* B1 Cl2 K1 O3 Zn2 [No. 155]: r2SCAN+D3(BJ)-ATM calculated electronic band gap 4.37 eV [measured: optical gap 6.42 eV (UV absorption edge)]
* Cl6 Ra1 Sn1 [No. 148]: PET-MAD-S 1.6 (machine-learned potential) E_f -1.82 eV atom⁻¹